ordered Co2Si0.25Ge0.75 [No. 187], at p = 2.5 GPa by r2SCAN -> volume 10.9 Å3/atom
W2Mo3N5 [P-6m2], +1.6% biaxial strain in the (0001) plane by PET-MAD-S 1.6 (machine-learned potential) -> E(ε) − E(0) 7.632 meV per atom, average of the two in-plane principal stresses (tension taken as positive) 7.451 GPa
TlNbSn2 [No. 186] by r2SCAN (remark: doubtful: it includes the strain energy of another functional's geometry) -> ΔH_f 0.30 eV atom⁻¹
ordered In0.5Ga0.5Bi [No. 166] by vdW-DF-cx -> ΔH_f 0.06 eV atom⁻¹
GeS [No. 160], biaxial ε_∥ = -4.5%, (0001) plane by MACE-MPA-0 (machine-learned potential) (remark: doubtful: it relaxed to a cell whose proportions differ from the given one's by over 8%) -> volume 21.2 Å3/atom [experiment: unstrained GeS (Pnma): volume 20.48 Å³/atom (diffraction)]
Sn2O3 [No. 63] by rev-vdW-DF2 -> calculated min. direct gap 1.753 eV
Zr2TaMoC4 [No. 12], biaxial ε_∥ = +3%, (100) plane by r2SCAN -> volume 12.3 Å3/atom
ordered Cd0.5Zn0.5F2 [No. 141] by SevenNet-0 (machine-learned potential) -> lowest optical phonon frequency at Γ (imaginary shown as negative) -171.1 1/cm
ordered AuCl0.5I0.5 [No. 99] by r²SCAN+D4 -> ΔH_f -0.02 eV atom⁻¹
KScSn2O6 [No. 38], at p = 8 GPa by r2SCAN -> longest Sc–neighbour distance in the first coordination sphere 2.226 Å, volume change -4.933 %
MgGeN2 [R-3m], +2% biaxial strain in the (0001) plane by GW (G0W0@PBE) -> calculated min. direct gap 3.620 eV [experiment: MgGeN2 (Pna21): band gap 4.28 eV (film, optical transmittance)]
wurtzite CuCl by rSCAN -> calculated bandgap 1.03 eV [experiment: CuCl (F-43m): band gap 3.3 eV (approximate)]
HfZrGe2O8 [No. 38] by PBEsol -> ΔH_f -2.43 eV atom⁻¹
marcasite-type OsP2 [No. 58] by HSE03 -> calculated bandgap 1.27 eV [experiment: band gap 1.2 eV (C18)]
ordered CdSe0.5Te0.5 [No. 115] by PBE -> bulk modulus B 39 GPa
InScGaAlO6 [No. 146], under uniaxial strain of +1.5% in the [0001] direction by PBEsol -> average transverse strain -0.352 %
Mg3ZnS3Se [Pmm2], -2% biaxial strain in the (001) plane by PET-MAD-S 1.6 (machine-learned potential) -> volume 22.4 Å3/atom
Li2FeTe2 [No. 115], ferromagnetic (001) sheets with alternating magnetization by r2SCAN (remark: doubtful: it includes the strain energy of another functional's geometry) -> relative energy vs. the run started from ferromagnetic order -3.59 meV per Fe atom
GeO, nanosheet by PBE -> electron affinity χ 3.22 eV
ordered Si0.5Ge0.5 [No. 194] by SCAN (remark: doubtful) -> density of electronic states g(E) within roughly 0.2 eV on either side of the Fermi level 0.326 states/eV per atom
SnSi5C6 [No. 8], biaxial ε_∥ = -1.2%, (001) plane by HSE06 -> calculated bandgap 2.84 eV
Ir3Cu3Al2 [R-3m] by PBEsol (remark: doubtful: it includes the strain energy of another functional's geometry) -> ΔH_f -0.11 eV atom⁻¹
Ge7Si5 [No. 8], biaxial ε_∥ = -1.2%, (001) plane by Tersoff (force field) -> E(ε) − E(0) 3.365 meV per atom, average of the two in-plane principal stresses (tension taken as positive) -2.116 GPa
MgAg2In [No. 225] by LDA (remark: doubtful: the k-mesh, or the interpolation on it, may be too coarse) -> density of electronic states g(E) within roughly 0.2 eV on either side of the Fermi level 0.216 states/eV per atom, mean carrier speed at the Fermi energy 13.95 10⁵ m/s